Within LDA, orthorhombic Fe4PdRu (Cmme) is found to have a computed band gap of 0.0 eV.
orthorhombic Co6Pt3TaTi2 (Pmm2) was studied in PET-OMat-S (machine-learned potential), where its volume equals 13 Å³ per atom.
Within r²SCAN+D3(BJ), hexagonal GeN2Zn (P-6m2) is found to have a density of states within about 0.2 eV of the Fermi level of 0.354 states/eV per atom and a mean Fermi velocity of 3.459 10⁵ m/s.
Within LDA, orthorhombic S5TaV (Pmm2) (at a pressure of 6 GPa) is found to have a net magnetic moment of 0.0 μB per atom.
Within vdW-DF2, monoclinic O8Pt3Rh (P2/m) (remark: doubtful) is found to have a density of states within about 0.4 eV of the Fermi level of 0.376 states/eV per atom and a spin polarisation near the Fermi level of -23.12 %.
orthorhombic InO4P (Pnma) (under uniaxial strain of -2.4% in the [010] direction) was studied in PET-OMAD-S (machine-learned potential), where its volume equals 12 Å³ per atom. As measured, unstrained InO4P (Cmcm) has a volume of 11.75 Å³/atom (diffraction).
tetragonal Hf2MnNi (P4/mmm) (with the lattice vectors of Hf2RuNi) was studied in PBE, where its density of states within about 0.2 eV of the Fermi level equals 0.786 states/eV per atom and its mean Fermi velocity equals 3.353 10⁵ m/s.
hexagonal O2Ti (P6222) was studied in GFN1-xTB (tight binding), where its computed smallest direct gap equals 3.198 eV. Measurements on O2Ti (anatase, I41/amd) find a smallest direct gap of 3.5 eV.
gamma-N4Si3 (Fd-3m) (biaxial ε∥ = -1.5%, (001) plane) was studied in PBEsol, where its mean electron effective mass equals 0.38 electron masses. Experimentally, N4Si3 (amorphous) has an electron mass of 0.5 m_e (film, approximate value).
trigonal AlAs3GaIn (P3m1) was studied in GFN1-xTB (tight binding) (remark: without LO-TO splitting), where its highest zone-center phonon frequency equals 326 cm⁻¹.
rutile SnO2 (P42/mnm) was studied in MS2, where its lowest optical phonon at the zone centre (negative if imaginary) equals 109.6 cm⁻¹.
Within vdW-DF2, tetragonal HNiSnSr (P4/nmm) (biaxial ε∥ = -2.4%, (100) plane) is found to have a computed band gap of 0.0 eV.
Within rigid-ion Morse (force field), cubic BaO3Sn (biaxial ε∥ = -1%, (111) plane) is found to have a volume of 14 Å³ per atom. When unstrained BaO3Sn (Pm-3m) is measured, the volume is 13.87 Å³/atom (diffraction).
orthorhombic AlGa2N3 (Imm2) was studied in PBEsol, where its longest distance from Ga to its first shell of neighbours equals 1.954 Å.
orthorhombic ordered Zr0.25Hf0.75O2 (Cmmm) ([001]–[100] shear strain: +5.4%) was studied in PBE0@PBE, where its computed band gap equals 6.3 eV.
Within r²SCAN, hexagonal CoZn (P-6m2) (biaxial ε∥ = +2.25%, (0001) plane) is found to have a density of states within about 0.2 eV of the Fermi level of 0.701 states/eV per atom, a mean Fermi velocity of 4.036 10⁵ m/s, a spin polarisation near the Fermi level of -63.30 % and a largest spin moment on one atom of 1.819 μB.
Within PBE, monoclinic CoGeNiSi (P21) (biaxial ε∥ = -1.5%, (010) plane) is found to have a longest distance from Si to its first shell of neighbours of 2.857 Å and a strain normal to the (010) plane of 1.639 %.
pyrite-type IrO2 (biaxial ε∥ = +1%, (111) plane) was studied in PBEsol, where its lowest optical phonon at the zone centre (negative if imaginary) equals 185.2 cm⁻¹.
trigonal S2Se2TaW (P3m1) (ε = +2.4% along [1-100], all other strain components zero) was studied in PBE+D3(BJ), where its mean distance to the nearest neighbour equals 2.494 Å, its shortest distance from W to its first shell of neighbours equals 2.429 Å and its longest distance from W to its first shell of neighbours equals 2.566 Å.
Within PBE0@PBE, monoclinic GeHfO8Si2 (Pm) (biaxial ε∥ = -1.5%, (010) plane) is found to have a computed band gap of 4.7 eV.
Within PET-OMat-S (machine-learned potential), trigonal HgNPSi (P3m1) (ε = +1.5% along [11-20], all other strain components zero) is found to have a lowest optical phonon at the zone centre (negative if imaginary) of 69.41 cm⁻¹.
Within PET-OMat-S (machine-learned potential), rhombohedral LiN2Ta (R-3m) is found to have a lowest optical phonon at the zone centre (negative if imaginary) of -250.4 cm⁻¹.
Within LDA, hexagonal MoTaTe4 (P-6m2) is found to have a density of states within about 0.2 eV of the Fermi level of 0.532 states/eV per atom.
Within PBE, Mg5Zn2O7 (I4/mmm) (+1.2% uniaxial strain along [001]) is found to have a computed smallest direct gap of 3.119 eV.
In3GaSe3S (P3m1) (-2.4% biaxial strain in the (0001) plane) was studied in PBE+rVV10L, where its mean electron effective mass equals 0.11 electron masses.
Within GW (G0W0 from PBE), rhombohedral CoLiOSe (R3m) (at a pressure of 6 GPa) is found to have a computed band gap of 0.9 eV.
tetragonal GeO4Zr (P-4m2) was studied in LDA (remark: doubtful), where its hole mass (harmonic mean over directions) equals 1.600 m_e.
clinopyroxene CaMgO6Si2 (under uniaxial strain of -1.5% in the [010] direction) was studied in PBE0@PBE, where its computed smallest direct gap equals 7.588 eV.
Within LDA, monoclinic ordered ScIn0.5Ga0.5S3 (Cm) (biaxial ε∥ = +1%, (001) plane) is found to have a mean electron effective mass of 0.82 electron masses.
Within PBE, monoclinic CoFe4Ni (Pm) is found to have a net magnetic moment of 2.0 μB per atom.
Within PBE, a sheet of Cu2WS2Se2 (-0.8% biaxial strain in its plane) (remark: doubtful) is found to have an electron affinity of 4.1 eV.
4H-C (under uniaxial strain of +0.8% in the [0001] direction) was studied in PET-OMat-S (machine-learned potential), where its energy relative to the unstrained cell equals 1.356 meV/atom and its uniaxial stress, positive in tension equals 9.439 GPa.